Simulation summary

Task: estimate the PBEsol result for CaMg (R$\bar{3}$m) (C2/m order) (remark: doubtful: it includes the strain energy of another functional's geometry).
Answer: ΔE relative to the R$\bar{3}$m configuration -0.018 meV atom⁻¹

Task: estimate the LDA result for LaYO3 (Cm) (+2% biaxial strain in the (001) plane, other dimensions held).
Answer: energy relative to the unstrained structure 11.56 meV atom⁻¹ and half-trace of the in-plane stress tensor (compression negative) 6.365 GPa

Q: What does SevenNet-l3i5 (machine-learned potential) give for AgYSe$_2$ (P3m1)?
A: The atomic volume is 28.8 Å3/atom.

Task: estimate the PBE result for RuAg$_2$ (Fm$\bar{3}$m).
Answer: calculated density 8.703 g cm⁻³, mean NN distance 2.698 Å, unit-cell edge length a 6.230 Å and average of the 4 shortest interatomic distances from the Ag site 2.698 Å

Task: estimate the PBE result for Ge2SeTe (R-3m) (at 0.5 GPa).
Answer: atomic volume 24.6 Å3/atom

Task: estimate the PBEsol result for ordered In$_{0.4}$Sc$_{0.6}$N (R$\bar{3}$m).
Answer: formation energy -1.18 eV per atom

Task: estimate the PBE result for MgSiN$_2$ (R3m) (+1.5% biaxial strain in the (0001) plane) (remark: doubtful).
Answer: ε(0) 10.1
In experiments on unstrained MgSiN2 (Pna21), the static permittivity is 10 (powder).

Q: What does LDA give for ordered Zr$_{0.5}$Ti$_{0.5}$N (C2/m) (C2/m order)?
A: The formation energy is -2.21 eV per atom.

Q: What does r²SCAN give for Ca$_2$SO (P4/mmm)?
A: The calculated density is 2.796 g cm⁻³, the mean NN distance is 2.669 Å, the unit-cell edge length a is 3.775 Å, the c-axis length is 5.344 Å and the average of the 6 shortest interatomic distances from the Ca site is 2.670 Å.

Task: estimate the SevenNet-l3i5 (machine-learned potential) result for Pb2STe (P4/mmm).
Answer: formation energy -0.40 eV per atom

Q: What does PET-OMAD-S (machine-learned potential) give for w-BN (P63mc) (-3% uniaxial strain along [11-20])?
A: The atomic volume is 5.7 Å3/atom.
Experimentally, unstrained BN (F-43m) has a volume of 5.91 Å³/atom (diffraction).

Q: What does PBE+D3(BJ) give for ordered W$_{0.5}$Mo$_{0.5}$S$_2$ (P$\bar{6}$m2) (+0.5% biaxial strain in the (0001) plane)?
A: The atomic volume is 17.5 Å3/atom.

Q: What does r²SCAN give for LiNbO2 (P63/mmc) (+1% biaxial strain in the (0001) plane)?
A: The atomic volume is 9.7 Å3/atom.
Measurements on unstrained LiNbO2 (P63/mmc) find a volume of 9.66 Å³/atom (diffraction).

Q: What does AM05 give for GaSnN$_2$ (R$\bar{3}$m) (at 7.5 GPa)?
A: The density of electronic states g(E) within roughly 0.2 eV on either side of the Fermi level is 0.215 states/eV per atom and the average v$_F$ is 8.532 10⁵ m/s.

Task: estimate the PET-OMat-S (machine-learned potential) result for In$_2$BN$_3$ (P6$_3$mc).
Answer: formation energy 0.21 eV per atom

Q: What does PBEsol give for Cs$_2$AuGaCl$_6$ (Fm$\bar{3}$m) (on the lattice of Cs2AgGaCl6)?
A: The mean NN distance is 2.676 Å and the average of the 6 shortest interatomic distances from the Au site is 2.653 Å.

Q: What does PET-OMAD-S (machine-learned potential) give for wurtzite InAs (P6$_3$mc) (-3% biaxial strain in the (0001) plane)?
A: The lowest zone-center optical phonon frequency (negative if imaginary) is 36.68 cm-1.

Q: What does optB88-vdW give for Zr$_2$NbMoC$_4$ (R3m)?
A: The density of electronic states g(E) within roughly 0.2 eV on either side of the Fermi level is 0.352 states/eV per atom.

Task: estimate the LDA result for ordered Sc$_{0.5}$Ga$_{0.5}$N (Pna2$_1$) (remark: doubtful).
Answer: orientationally averaged effective hole mass (harmonic average) 3.422 m0

Task: estimate the SCAN result for ScPt3B (Pm-3m) (on the lattice of ScRh3B).
Answer: computed E$_{gap}$ 0.00 eV

Task: estimate the LDA result for ordered CoBr$_{1.5}$I$_{0.5}$ (P$\bar{6}$m2).
Answer: atomic volume 23.2 Å3/atom

Q: What does PBEsol give for ordered Ga$_{0.75}$In$_{0.25}$N (P3m1)?
A: The unit-cell edge length a is 3.264 Å, the c-axis length is 10.71 Å, the calculated density is 6.384 g cm⁻³ and the mean NN distance is 1.963 Å.

Task: estimate the SevenNet-0 (machine-learned potential) result for HfCo2PtSi4 (Pm).
Answer: formation energy -0.55 eV per atom

Task: estimate the LDA result for Cr3Ge (Pm-3n) (-3% uniaxial strain along [110], other dimensions held).
Answer: computed E$_{gap}$ 0.00 eV
When unstrained Cr3Ge (A15, Pm-3n) is measured, the band gap is 0 eV (a metal, no gap).